DFT results

SrAgCrTe3 (P21/m) | r2SCAN+rVV10 | bulk modulus 42 GPa
zirconium boride (ZrB12) (Fm-3m) | DFT-r2SCAN | G 216 GPa | E-modulus 499 GPa | negative ratio of transverse to axial strain 0.15 | mass per unit volume 3.63 g/cc | bulk modulus (K) 239 GPa | A_U 0.35 [expt.: density 3.63 g/cm³ (D2f (UB12 type), X-ray density), bulk modulus 234 GPa (from elastic constants measured at low temperature)]
calcium platinum tin germanide (Ca3PtSn3Ge2) (P-62m) | DFT-r2SCAN | imaginary part of the dielectric constant due to interband transitions at 3 eV 12 | imaginary part of the dielectric constant due to interband transitions at 5 eV 7.9
intermetallic Ta3MnRu2 (Cmmm) | DFT-r2SCAN | volume magnetization μ_0M 0.099 T | Fermi-level spin polarization 45 %
intermetallic CsKNaBi (P-3m1) | r2SCAN+rVV10 | calculated smallest direct band-gap energy E_g,dir 0.44 eV | calculated band-gap energy (incl. SOC) 0.00 eV
silver aluminum tin sulfide (AgAlSnS4) (I-4) | DFT-r2SCAN | conduction-band effective mass 0.31 m_e
barium calcium antimonide (Ba2CaSb2) (Ibam) | r2SCAN+rVV10 | conduction-band density-of-states effective mass 0.39 m_e | effective density of states for electrons at T = 300 K 6e+18 cm⁻³ | spacing of the two lowest CBs 0.09 eV | hole effective mass 0.39 m_e | hole density-of-states effective mass 0.51 m_e | valence band effective density of states N_v at 300 K 9.2e+18 cm⁻³
nickel tin germanide (Ni6SnGe) (P-6m2) | DFT-r2SCAN | CIE 1976 lightness 81 | CIELAB a* -3 | CIELAB yellow-blue coordinate b* 9 | chroma in the CIE L*a*b* colour space 10
intermetallic Ca6ZnAl (I4/mmm) | DFT-r2SCAN | Ca 3d projected DOS at the Fermi level (states/eV per Ca atom) 0.55 | Zn 3d projected DOS at the Fermi level (states/eV per Zn atom) 0.007 | Al 3p projected DOS at the Fermi level (states/eV per Al atom) 0.61
Ba2Pd5Au5 (Pmmm) | DFT-r2SCAN | bulk resistivity times mean free path along the axis where the product is largest 45.3 ×10⁻¹⁶ Ω m²
intermetallic Ta3NbMn8 (P3m1) | DFT-r2SCAN | magnetization M 0.00 μB per atom
Co12Ni17 (I-43m) | DFT-r2SCAN | volume magnetization μ_0M 1.27 T | Fermi-level spin polarization -67 %
intermetallic LuNi (Pnma) | DFT-r2SCAN | imaginary part of the dielectric constant due to interband transitions at 3 eV 13 | imaginary part of the dielectric constant due to interband transitions at 5 eV 4.5
intermetallic Ba3Bi4 (Cmcm) | r2SCAN+rVV10 | wavelength at the reflectance minimum 520 nm | reflectance R(λ_dip) 44 %
AgF6Ge (C2/m) | DFT-HSE06 | largest sphere-integrated Ag moment magnitude 0.67 Bohr magnetons
gold gallium telluride (AuGa4Te7) (Pmn21) | r2SCAN+rVV10 | closest Ga–Te contact distance 2.61 Å | closest Au–Te contact distance 2.64 Å
Cu5Si (P4/mmm) | DFT-r2SCAN | g(E_F) 0.27 per eV per atom
C22H20N6O10Zn (P-1) | r2SCAN+rVV10 shifted to the HSE06 gap | refractive index n at 49° from [100] (λ = 589 nm) 1.50 | refractive index at 589 nm in a direction 44° from the b axis 1.95 | refractive index n at 47° from [100] (λ = 589 nm) 2.21
Cl2F6NpRb (Immm) | r2SCAN+rVV10 | volume magnetization μ_0M 0.097 T
Sc3Ni2CuZn3 (P-62m) | DFT-r2SCAN | imaginary part of the dielectric constant due to interband transitions at 3 eV 12 | imaginary part of the dielectric constant due to interband transitions at 5 eV 8.2
Y2Cu2Ge3 (Cmcm) | DFT-r2SCAN | g(E_F) 0.22 per eV per atom
sodium strontium arsenide (Na4SrAs2) (R-3m) | r2SCAN+rVV10 shifted to the HSE06 gap | static refractive index n(0) 2.76 | electronic dielectric constant 7.61 | n(589 nm) 3.23 | long-wavelength Δn 0.110 | birefringence (λ = 589 nm) 0.077 | optical absorption edge at 1 μm⁻¹ (direct transitions only) 1.23 eV
calcium palladium germanide (Ca2Pd2Ge3) (Cmcm) | DFT-r2SCAN | 450 nm reflectance 44 % | 550 nm reflectance 43 % | 633 nm reflectance 45 % | 650 nm reflectance 46 %
titanium palladium germanide (Ti6Pd5Ge) (Cmmm) | DFT-r2SCAN | enthalpy of formation -0.55 eV/atom
BrGeLaMg (R-3m) | r2SCAN with spin–orbit coupling | SOC-induced valence-band spin splitting 0.00 meV | k-linear spin-splitting coefficient of the valence band 0.00 eV Å | magnitude of the conduction-band spin splitting 0.00 meV | coefficient α of the linear-in-k spin splitting in the conduction band 0.00 eV Å
La2PS (Pmmn) | r2SCAN+rVV10 | hyperbolic window width 0.00 eV | absorptive part ε_2 of the interband dielectric function averaged from 800 to 2500 nm 1.1
KCaBeF5 (C2/c) | r2SCAN with spin–orbit coupling | r2SCAN gap with SOC 7.74 eV
MnAl2SeS3 (P1) | DFT-r2SCAN | elastic modulus c11 61.6 GPa | elastic modulus c12 29.1 GPa | elastic modulus c13 37.3 GPa | elastic modulus c22 62.1 GPa | elastic modulus c23 37.1 GPa | elastic modulus c33 64.5 GPa
intermetallic Mg3PdPt (Cmcm) | DFT-r2SCAN | CIE 1976 lightness 85 | CIELAB a* 2 | CIELAB yellow-blue coordinate b* 13 | chroma in the CIE L*a*b* colour space 13
Cs6GaSb3 (P21/m) | r2SCAN+rVV10 | avg. Bader vol. (Cs) 40.0 Å³ | avg. Bader vol. (Ga) 25.2 Å³ | avg. Bader vol. (Sb) 56.0 Å³
Rb2LiSbF6 (Fm-3m) | r2SCAN shifted to the HSE06 gap with spin–orbit coupling | optical absorption edge at 10 μm⁻¹ (direct transitions only) 5.61 eV | α_dir(589 nm) 0.00 per μm | limiting efficiency of a 0.5-micrometre-thick solar cell based on the direct absorption spectrum 0.0 %
Al17N3O21 (P1) | DFT-HSE06 | calculated bandgap energy 5.87 eV